We ran HSE06 hybrid DFT on Hg2ZnSeTe2 [P3m1] (at 4 GPa) and found that its theoretical min. direct gap is 0.253 eV. We ran WC on KIrSe2 [P-3m1, no. 164] and found that its theoretical min. direct gap is 1.065 eV. We ran r2SCAN0 on Y6WS12 [R-3, no. 148] (-1.6% equibiaxial strain in (0001)) and found that its theoretical min. direct gap is 2.291 eV. When Ba2BiTaO6 [C2/m] (+2% uniaxial strain along [100], other dimensions held) is calculated with DFT (PBEsol), the theoretical min. direct gap is 2.495 eV. When Ba2BiTaO6 (R-3) is measured, the band gap is 3.2 eV (film, 40 nm, optical absorption). We ran HSE06+D3(BJ) on C8H22N2O20 [P-1, no. 2] (pressurized to 4.5 GPa) and found that its theoretical min. direct gap is 4.721 eV. Experiment gives C8H22N2O20 (P-1) at ambient pressure an optical gap of 4.01 eV. When Cs2CdGeTe4 [I-42m, no. 121] is calculated with CAM-B3LYP, the theoretical min. direct gap is 4.592 eV. We ran RS-DDH on zinc blende BeS [F-43m, no. 216] (+1% equibiaxial strain in (001)) and found that its theoretical min. direct gap is 7.082 eV. When Ba4SrPbN2Bi2 [Cmmm, no. 65] is calculated with HSE06 hybrid DFT, the theoretical min. direct gap is 0.503 eV.